First-principles data

In3B2P2As3 (Imm2, orthorhombic); r²SCAN; volume 20.8 Å³ per atom
Hf2Ag7Au (Amm2); SOGGA; volume 17.3 Å³ per atom
theta-aluminium oxide; PBEsol; volume 9.4 Å³ per atom; vs lab value: volume = 9.37 Å³/atom (diffraction)
AlIn4As2Sb3 (Cm, monoclinic); r²SCAN; volume 31.2 Å³ per atom
Cu2NiAg3Al2 (Pm, monoclinic); EAM (force field); volume 15.3 Å³ per atom
MnRu4Ir (Pm, monoclinic); PET-OMat-S (machine-learned potential); volume 13.6 Å³ per atom
In2Al2PSbAs2 (Cmm2, orthorhombic); HSE12; volume 26.1 Å³ per atom
Mn3SiGe (R-3m); PET-OMat-S (machine-learned potential); volume 13.3 Å³ per atom
Ti12Ir2CuNi (Fm-3, cubic); r²SCAN; volume 15.4 Å³ per atom
Sc2Mn2Fe3CoC2 (Fmmm, orthorhombic); PET-OMat-S (machine-learned potential); volume 11.4 Å³ per atom
Al2Mo5 (R-3m, rhombohedral); r²SCAN+D3(BJ); volume 15.2 Å³ per atom
BaScAuSe3 (P21/m, monoclinic); PBEsol; volume 24.7 Å³ per atom